formula; symmetry; case; functional; remark; result; expt.
Al2Ru; Fm-3m; -; DFT (PBEsol); without LO-TO splitting; maximum zone-center phonon frequency (no LO-TO splitting) 327 cm-1; -
Na3As; P63/mmc; -; DFT (PBEsol); -; "crystallographic density D_x 2.412 g/cm^3; average nearest-neighbor distance 2.940 Å; a 5.046 Å; cell length c 8.984 Å; mean distance d_avg of the 11 nearest atoms from the As site 3.128 Å"; density 2.328 g/cm³ (hexagonal), a = 5.1, c = 9 Å (DO18)
Ge2CO6; C222; on the lattice of Si2CO6; DFT (PBEsol); doubtful; orientationally averaged effective hole mass (harmonic average) 3.024 m0; -
matlockite-type SrFBr; -; -; PBE+D3(BJ); -; calculated energy gap 5.06 eV; -
PdSn; Pnma; +2% biaxial strain in the (100) plane, other dimensions held; DFT (r2SCAN); -; "density of states N(E) averaged over approximately E_F ± 0.2 eV 0.253 states/eV per atom; ⟨σ_∥⟩ (tension positive) 3.899 GPa"; -
cubic Rb2KBiF6; Fm-3m; -; DFT (r2SCAN); -; CBM effective mass 2.56 m0; -
orthorhombic ordered Sn0.5Si0.5O2; Cmmm; +3% (001) biaxial strain; DFT (PBEsol); -; "longest Si–neighbour distance in the first coordination sphere 1.856 Å; strain along the (001) plane normal -1.799 %"; -
monoclinic GeBiGaTe4; P2; with the lattice vectors of GeBiSbTe4; DFT (PBE); -; density of states N(E) averaged over approximately E_F ± 0.4 eV 0.308 states/eV per atom; -
orthorhombic ordered W0.5Mo0.5; Cmmm; with the lattice vectors of NbMo; DFT (r2SCAN); -; "density of states N(E) averaged over approximately E_F ± 0.2 eV 0.487 states/eV per atom; Fermi velocity averaged over the Fermi surface 7.737 10⁵ m/s"; -
2H-Si0.5Ge0.5; -; -; DFT (r2SCAN); -; frequency of the lowest Γ-point optical mode (negative values denote imaginary frequencies) 79.24 cm-1; -
orthorhombic ZrTiMo2Si4; Pmm2; uniaxial strain ε = -2% along [001]; DFT (r2SCAN); -; "a 3.046 Å; unit cell dimension b 7.938 Å; cell length c 5.173 Å; crystallographic density D_x 5.886 g/cm^3; average nearest-neighbor distance 2.577 Å; minimum distance from Mo to its nearest neighbors 2.507 Å"; -
dolomite-type CaB2SnO6; -; -; PBEsol+D3(BJ); -; calculated direct gap E_g,dir 4.227 eV; -
orthorhombic BaSrHfZrO6; Pmmm; uniaxial strain ε = -0.5% along [001]; DFT (PBEsol); -; calculated direct gap E_g,dir 3.462 eV; -
Ga4P2AsSb; Cm; -; PET-OMAD-S (machine-learned potential); -; bulk elastic modulus 66 GPa; -
LuSc2F9; Cmmm; -; DFT (PBEsol); doubtful; orientationally averaged effective hole mass (harmonic average) 2.515 m0; -
SbF5; P63/mmc; -; optB88-vdW; -; volume per atom 14.9 Å³ per atom; -
K3MnSn2O7; C2/c; -; PBE+U; -; formation energy -1.87 eV/atom; -
trigonal ordered In0.5Ga0.5N; P3m1; -1.5% (0001) biaxial strain; GW (G₀W₀@PBE); -; calculated direct gap E_g,dir 1.090 eV; In0.5Ga0.5N (alloy, wurtzite, P63mc): band gap 1.75 eV (film, 295 K, optical absorption)
double perovskite Ba2MgWO6; Fm-3m; uniaxial strain ε = -1.5% along [001]; DFT (PBEsol); -; calculated energy gap 2.77 eV; -
hexagonal NaLaCu10; P6/mmm; -; DFT (PBEsol); -; formation energy -0.01 eV/atom; -
Ag2W3O9; P-3m1; -; PET-OMAD-S (machine-learned potential); -; "C44 152.4 GPa; Poisson's ratio from the Hill-averaged bulk and shear moduli 0.322; longitudinal wave speed c_L in a polycrystal 6.434 km s⁻¹; polycrystalline shear wave velocity 3.298 km s⁻¹; elastic Debye temperature θ_D 475.4 K"; -
orthorhombic ZnPbPSb; Pmm2; -; revPBE; doubtful: it includes the strain energy of another functional's geometry; formation energy 0.12 eV/atom; -
orthorhombic ordered In0.25Al0.75As; Amm2; -1.5% (010) biaxial strain; PBE0@PBE; -; calculated direct gap E_g,dir 2.436 eV; -
rocksalt SrS; -; uniaxial strain ε = +1% along [001]; WC; -; frequency of the lowest Γ-point optical mode (negative values denote imaginary frequencies) 178.9 cm-1; -